Calculated properties

1. cubic strontium titanium oxide, uniaxially strained by -1% along [110]: GW (G0W0 from PBE) calculated band gap 3.31 eV; vs experimental value: unstrained SrTiO3 (Pm-3m): band gap = 3.2 eV (powder, photoelectrochemical photocurrent spectrum)
2. Sr2CaMoO6 in Fm-3m: DFT (LDA) calculated band gap 1.98 eV; vs experimental value: Sr2CaMoO6 (P21/c): optical gap = 2.7 eV (at room temperature, from the onset of optical absorption)
3. 4H-carborundum in P6_3mc, biaxially strained by -0.8% in the (11-20) plane: PBE+rVV10L calculated band gap 2.12 eV; vs experimental value: unstrained SiC (4H, P63mc): band gap = 3.26 eV (below 5 K)
4. B2 RhMn: DFT-PBE calculated band gap 0.00 eV
5. scandium barium niobium oxide ScBa2NbO6 in P4/mmm, biaxially strained by +1.6% in the (001) plane: B3LYP calculated band gap 2.05 eV
6. GeSi3 in P-3m1: PBE0 calculated band gap 1.61 eV
7. bismuth niobium telluride BiNbTe4 in P-6m2: r²SCAN+rVV10 calculated band gap 0.00 eV
8. wurtzite BAs in P63mc, +2% biaxial strain in the (0001) plane, other dimensions held: GFN1-xTB (tight binding) calculated band gap 2.27 eV; vs experimental value: unstrained BAs (zincblende, F-43m): band gap = 1.82 eV
9. Co2PdNi intermetallic in P-6m2: RPBE calculated band gap 0.00 eV
10. barium lead zirconium oxide BaPbZr2O6 in P4mm: r²SCAN0 calculated band gap 5.50 eV
11. orthorhombic perovskite yttrium orthoscandate, biaxially strained by +3% in the (001) plane: DFT-PBE calculated band gap 4.33 eV; vs experimental value: YScO3 (amorphous): band gap = 6.0 eV (film)
12. HfWO5 in C2, +3.6% biaxial strain in the (100) plane: SCAN calculated band gap 2.52 eV
13. SrMgHfZrO6 in Pmm2, at 4 GPa: DFT-PBEsol calculated band gap 2.86 eV
14. Cu3TeS3Cl in R3m, +3% (0001) biaxial strain, out-of-plane dimension fixed: B3PW91 calculated band gap 1.43 eV
15. GST-124 (GeSb2Te4), 2D slab, +1% in-plane uniaxial strain perpendicular to the shortest lattice vector: HSE06@PBE calculated band gap 0.60 eV
16. KNbO2S in P4mm, biaxially strained by +4.5% in the (001) plane: PW91 calculated band gap 1.61 eV